1. rock-salt potassium bromide (#225), at a pressure of 6 GPa: PBEsol unit cell dimension a 6.087 Å, theoretical density 3.505 g/cm^3, avg. NN distance r_NN 3.044 Å, shortest center-to-vertex distance in the K coordination polyhedron 3.044 Å, distance from K to its farthest first-shell neighbor 3.044 Å, dilatation ΔV/V -19.95 %; vs expt.: KBr (NaCl type, Fm-3m) at ambient pressure: density = 2.75 g/cm³ (293 K, X-ray); KBr (rock salt, Fm-3m) at ambient pressure: a = 6.59 Å (single crystal, X-ray diffraction)
2. C (Fd-3m), at 9 GPa: PBE Hill shear modulus 538.9 GPa, Young's modulus E in the Hill approximation 1167 GPa, elastic stiffness coefficient c11 1098 GPa, elastic stiffness coefficient c12 150.0 GPa, elastic stiffness coefficient c44 587.3 GPa; vs expt.: C (cubic, Fd-3m) at ambient pressure: C12 = 125 GPa (single crystal), C44 = 577.4 GPa (298 K); C (diamond, Fd-3m) at ambient pressure: shear modulus = 536 GPa (isotropic-solid value), Young's modulus = 1000 GPa (298 K), C11 = 1076 GPa (300 K)
3. NaNCO (#160), at a pressure of 5 GPa: r2SCAN dilatation ΔV/V -12.12 %
4. half-Heusler MgLiP: PET-OMat-S (machine-learned potential) average volume per atom 18.0 Å3/atom
5. MoTaN (#129): PET-OMAD-S (machine-learned potential) average volume per atom 12.1 Å3/atom; vs expt.: volume = 12.34 Å³/atom (diffraction)
6. PdLi2Sb (#216), cell parameters taken from Li2PdAl: r2SCAN average DOS within approximately ±0.2 eV of the Fermi level 0.263 states/eV per atom, mean carrier speed at the Fermi energy 9.062 10⁵ m/s
7. TiMgSe3 (#148): PET-OMAD-S (machine-learned potential) bulk modulus 62 GPa
8. chernovite-(Y) (yttrium arsenate): PET-OMAD-S (machine-learned potential) elastic stiffness coefficient c44 60.76 GPa, Poisson's ratio (Voigt–Reuss–Hill average) 0.313, speed of sound (longitudinal, polycrystalline) 6.605 km/s, transverse elastic wave velocity in the polycrystal 3.445 km/s, θ_D^el 485.6 K
9. δ-CuTi: PBEsol theoretical density 6.763 g/cm^3, avg. NN distance r_NN 2.683 Å, unit cell dimension a 2.688 Å, unit cell dimension c 3.787 Å, average Cu-site bond length (12 nearest neighbors) 2.684 Å; vs expt.: a = 3.14, c = 2.856 Å (diffraction); CuTi (amorphous): density = 6.25 g/cm³
10. carbon dioxide (CO2) (#122): PBEsol average volume per atom 7.6 Å3/atom; vs expt.: CO2 (Pa-3): volume = 14.82 Å³/atom (150 K, diffraction)
11. InTiAlP3 (P3m1): PBEsol total magnetic moment per atom 0.15 Bohr magnetons per atom
12. gallium phosphide (GaP), at a pressure of 1 GPa: HSE06@PBE computed bandgap energy 2.23 eV; vs expt.: GaP (sphalerite, F-43m) at ambient pressure: band gap = 2.24 eV (298 K)
13. wurtzite MgSe (P63mc): PBEsol elastic stiffness coefficient c33 68.28 GPa, elastic stiffness coefficient c44 13.76 GPa, Poisson's ratio (Voigt–Reuss–Hill average) 0.363, speed of sound (longitudinal, polycrystalline) 4.531 km/s, transverse elastic wave velocity in the polycrystal 2.103 km/s, θ_D^el 237.6 K
14. BAlP2 (P3m1): PET-OMAD-S (machine-learned potential) average volume per atom 15.7 Å3/atom
15. CdHf2 (#139): PET-OMAD-S (machine-learned potential) bulk modulus 83 GPa
16. ZrSnS4 (I-4): PBEsol computed minimum direct band gap 1.522 eV
17. trinickel silicide (Ni3Si) (#221): PBE (remark: doubtful) average DOS within approximately ±0.2 eV of the Fermi level 0.477 states/eV per atom
18. germanium carbide (GeC) (#166): LDA m_h* (harmonic average over directions) 0.312 m₀
19. MgKAs (#129): LDA m_h* (harmonic average over directions) 0.592 m₀
20. lanthanum digermanide (LaGe2) (#139): PBEsol average volume per atom 25.6 Å3/atom
21. YNaSe2 (#166), -0.8% equibiaxial strain in (0001): PBE average volume per atom 25.9 Å3/atom
22. SnRu2Lu (#225): PET-OMAD-S (machine-learned potential) bulk modulus 162 GPa
23. Al2InP2Sb (#156): PET-OMAD-S (machine-learned potential) (remark: without LO-TO splitting) highest-frequency Γ mode without LO–TO splitting 408 cm-1
24. beryllium carbide (Be2C) (#225), -1.6% equibiaxial strain in (001): PBEsol on HSE06 bands + spin-orbit coupling μ_n (directional avg., T = 300 K) 2617 cm2/V·s, μ_n (∥ strain plane, avg., 300 K) 2266 cm2/V·s, mobility of electrons along the normal to the strained plane at T = 300 K 3319 cm2/V·s, direction-averaged hole drift mobility at 300 K 1241 cm2/V·s, mean μ_p within the strained plane at T = 300 K 1076 cm2/V·s, 300 K hole mobility in the direction normal to the strained plane 1572 cm2/V·s